First-principles data

We ran r2SCAN+rVV10 on the (010) surface plane of PtPdSi$_2$ (space group Pmn2$_1$) (16.6 Å thick) (remark: doubtful: it includes the strain energy of another functional's geometry) and found that its surface energy is 1.95 J/m2. We ran LDA on the (001) surface of KFeCl3 (space group Pnma) (14.2 Å film) (remark: doubtful: it includes the strain energy of another functional's geometry) and found that its surface energy is 0.36 J/m2. We ran LDA on the (110) surface plane of B1 strontium oxide (3.6 Å thick) and found that its electron affinity is 1.61 eV. When SrO (Fm-3m) is measured, the electron affinity is 1 eV. We ran PBEsol on the (100) surface plane of perovskite barium zirconium sulfide (7.1 Å thick) and found that its mean distance to the nearest neighbour is 2.554 Å, its distance between the film's outermost nuclei is 6.245 Å and its shortest distance between two atoms is 2.336 Å. When the (11$\bar{2}$0) surface plane of GaAl$_2$As$_3$ (space group P3m1) (6.0 Å thick) is calculated with HSE06@PBE, the electron affinity is 4.77 eV. When the (110) surface plane of ZnTe (zinc telluride) (space group F$\bar{4}$3m) (13.1 Å thick) is calculated with PBE, the surface energy is 0.24 J/m2. In experiments on the (110) surface of ZnTe (F-43m), the surface energy is 0.56 J/m² ((110) face, fracture energy, fracture experiments). We ran PBE on Sn (tin) (space group P6$_3$/mmc) (remark: doubtful) and found that its density of states within about 0.2 eV of the Fermi level is 0.052 states/eV per atom. When MgZnO$_2$ (space group P3m1) is calculated with HSE06+D3(BJ), the calculated band gap is 3.39 eV. As measured, MgZnO2 (alloy, P63mc) has a band gap of 4.5 eV (film). When a silicon substitutional on antimony (Si$_\text{Sb}$) in Al$_2$PSb (space group R3m) (1 of 7 replaced) is calculated with PBEsol, the lattice constant a is 4.054 Å, the lattice constant c is 20.31 Å, the mean distance from the doped site to its 4 nearest neighbours is 2.409 Å and the change in volume per atom is -2.170 %. When the (110) surface plane of CoNiAl$_2$ (space group P4/mmm) (7.9 Å thick) is calculated with r2SCAN, the density of states within about 0.2 eV of the Fermi level is 0.591 states/eV per atom. We ran r2SCAN+rVV10 on TaNbC$_2$ (space group P4/mmm) and found that its density of states within about 0.2 eV of the Fermi level is 0.313 states/eV per atom and its mean Fermi velocity is 9.084 10⁵ m/s. We ran r2SCAN on In2AlAs3 (space group I-4m2) and found that its volume is 26.5 Å³/atom.